First-principles data

tetragonal LaIr₂PtIn₄ in P4/mmm / DFT (r2SCAN) / volume 22.1 Å³/atom
orthorhombic PbPt₂O₆ in Pmn2₁, non-spin-polarized / DFT (r2SCAN) / energy of formation -0.69 eV/atom
cubic Ti₈Mo₃Rh₅ in Pm-3m / DFT (r2SCAN) / volume 14.9 Å³/atom
Li2BeSiO4 in I-4 / DFT (r2SCAN) / density 2.72 g/cm³ / energy above competing phases 18 meV/atom / cohesive energy 5.69 eV/atom; vs expt.: Li2BeSiO4 (liberite, Pc): density = 2.688 g/cm³
rhombohedral LiCuO₂ in R-3m / DFT (r2SCAN) / energy of formation -1.26 eV/atom
monoclinic Na₂CaTiO₄ in P2₁/m / r2SCAN+U / density 2.52 g/cm³ / energy above competing phases 132 meV/atom
Ti2Ni5Pt in Cmcm / DFT (r2SCAN) / volume 12.1 Å³/atom
rhombohedral Ce₂Ir₆Zn₁₁ in R-3m / DFT (PBE) / volume 16.3 Å³/atom
CuS in Pa-3, no spin / DFT (PBE) / volume 16.2 Å³/atom; vs expt.: CuS (P63/mmc): volume = 16.96 Å³/atom (295 K, diffraction)
monoclinic Sm₃₀O₄₄(O₂) in Cm / DFT (r2SCAN) / density 7.68 g/cm³ / energy above competing phases 25 meV/atom
cubic LiTiReAs in F-43m / DFT (r2SCAN) / density 9.35 g/cm³ / cohesive energy 4.31 eV/atom / states at Fermi level 0.90 per eV per atom
KPdF4 in P21/c / DFT (r2SCAN) / energy of formation -2.07 eV/atom
tetragonal KAlTe₂ in I-4m2 / HSEsol / net moment 0.00 μB/atom
B-vanadium(V) oxide, element: H / r2SCAN+U / theoretical band gap once filled with H 0.92 eV
monoclinic Li₃MnF₆ in C2/m / r2SCAN+U (remark: the magnetic order is undecided) / largest atomic moment 4.17 μB / magnetisation 0.00 T / lead of parallel spins over the best other order 0.0 meV per magnetic atom
monoclinic NaV(SO₄)₂ in C2/m / r2SCAN+U (remark: the magnetic order is undecided) / largest atomic moment 1.57 μB / magnetisation 0.00 T / lead of parallel spins over the best other order 0.0 meV per magnetic atom
monoclinic Nd₂O₂(O₂) in C2/m / DFT (r2SCAN) / energy of formation -3.01 eV/atom
alpha-sodium antimony disulfide / DFT (PBE) / density 3.49 g/cm³ / energy above competing phases -53 meV/atom / cohesive energy 3.17 eV/atom; vs expt.: NaSbS2 (β, NaCl type, high-temperature modification, Fm-3m): density = 3.54 g/cm³ (directly measured, not X-ray density)
orthorhombic PbGeO₄ in Cmmm / DFT (r2SCAN) / net moment 0.00 μB/atom
monoclinic Mn₇Rh₂ in C2/m / DFT (r2SCAN) / energy of formation -0.27 eV/atom
tetragonal ordered BaRh₂As₁.₅P₀.₅ in P4mm / DFT (r2SCAN) / volume 21.0 Å³/atom
cubic Fe₃Al (triiron aluminide) in Pm-3n / DFT (PBE) / largest atomic moment 2.24 μB / magnetisation 1.55 T / size of the spin polarisation at Fermi level 14 % / lead of parallel spins over the best other order 132 meV per magnetic atom; vs expt.: Fe3Al (Fm-3m): saturation magnetisation = 1.1 T (293 K); Fe3Al (ordered bcc, Fm-3m): ordered moment = 2.14 μB (for Fe, Fe site with eight Fe neighbours)
orthorhombic CrMoO₄ in Cmmm, start: HSE06 / spin-polarised G₀W₀@HSE06 / margin from the conduction edge up to the lowest empty d level by G0W0 from HSE06 0.00 eV
triclinic ZrCl₂ (zirconium dichloride) in P-1 / r2SCAN+D4 / density 3.99 g/cm³